First-principles data

SevenNet-0 (machine-learned potential) gives Se$_3$Te$_2$Zn$_5$ in Imm2 (-1% uniaxial strain along [001]) a cell volume per atom of 25.8 A^3/atom.
PET-MAD-S 1.6 (machine-learned potential) predicts that CdSSeZn in P3m1 (+1.5% biaxial strain in the (0001) plane) has a cell volume per atom of 24.5 A^3/atom.
DFT-r2SCAN predicts that Ir$_2$NbTa in P4/mmm (+0.8% biaxial strain in the (001) plane) has a cell volume per atom of 16.0 A^3/atom.
SevenNet-l3i5 (machine-learned potential) predicts that Mn in Fm-3m has a cell volume per atom of 10.8 A^3/atom. Experiment gives Mn (I-43m) a volume of 12.20 Å³/atom (diffraction).
MACE-MPA-0 (machine-learned potential) gives Al$_5$Ni$_2$ in I4/mmm a cell volume per atom of 13.9 A^3/atom.
DFT-PBE gives AlInTe$_2$ in R$\bar{3}$m (-1.2% uniaxial strain along [11-20]) a cell volume per atom of 29.1 A^3/atom.
DFT-PBEsol predicts that ScAlO3 in R-3 (at 4.5 GPa) has a cell volume per atom of 9.8 A^3/atom. Experimentally, ScAlO3 (Pnma) at ambient pressure has a volume of 9.30 Å³/atom (293 K, diffraction).
DFT-PBEsol predicts that HfWN2 in P-6 has a cell volume per atom of 11.3 A^3/atom.
DFT-r2SCAN predicts that AgAl3 in P4/mmm has a cell volume per atom of 16.2 A^3/atom.
DFT-PBEsol gives AsGaIn$_3$Sb$_3$ in Pmm2 a cell volume per atom of 31.4 A^3/atom.
MACE-MPA-0+D3(BJ) (machine-learned potential) gives GeMg$_2$O$_6$Si in R3 (+1.5% biaxial strain in the (0001) plane) a cell volume per atom of 9.6 A^3/atom.
DFT-PBEsol predicts that cobalt metal (Co) in I4/mmm has a cell volume per atom of 10.6 A^3/atom. Experiment gives Co (Fm-3m) a volume of 11.17 Å³/atom (diffraction).
PET-OMat-S (machine-learned potential) gives FeTeSe in Pmn21 (+0.75% uniaxial strain along [010]) a cell volume per atom of 19.0 A^3/atom.
DFT-r2SCAN gives GeHfO$_8$SiSn in Imm2 a cell volume per atom of 10.4 A^3/atom.
DFT (LDA) predicts that titanium(IV) oxide-II in Pbcn (+1% uniaxial strain along [001]) has a cell volume per atom of 10.0 A^3/atom. In experiments on unstrained TiO2 (P42/mnm), the volume is 10.38 Å³/atom (diffraction).
PW91 gives ZnO in F-43m a cell volume per atom of 12.2 A^3/atom. Experimentally, ZnO (P63mc) has a volume of 11.90 Å³/atom (298 K, diffraction).
MACE-MPA-0 (machine-learned potential) predicts that B2 GaRu has a cell volume per atom of 14.0 A^3/atom. In the lab, GaRu (Pm-3m) shows a volume of 13.64 Å³/atom (diffraction).
DFT-PBE gives B$_2$Ir$_5$Mn$_2$Ti in P4/mbm a cell volume per atom of 13.2 A^3/atom.
MACE-MPA-0 (machine-learned potential) gives Ge$_6$Ti$_9$Zr in Amm2 (at 6 GPa) a cell volume per atom of 15.9 A^3/atom.
DFT-PBEsol predicts that gold (Au) has a cell volume per atom of 17.3 A^3/atom. In experiments on it, the volume is 16.88 Å³/atom (293 K, diffraction).
rVV10 predicts that Ti2SSe2Te in P3m1 has a cell volume per atom of 23.6 A^3/atom.
DFT-PBEsol gives HgSSnTe in P4/mmm a cell volume per atom of 25.7 A^3/atom.
DFT-PBEsol gives Al$_2$As$_3$Ga in P3m1 a cell volume per atom of 22.9 A^3/atom.
DFT-PBE predicts that FeO$_3$Ti in R3c (remark: not the ground state) has a cell volume per atom of 10.5 A^3/atom. As measured, FeO3Ti (R-3) has a volume of 10.53 Å³/atom (diffraction).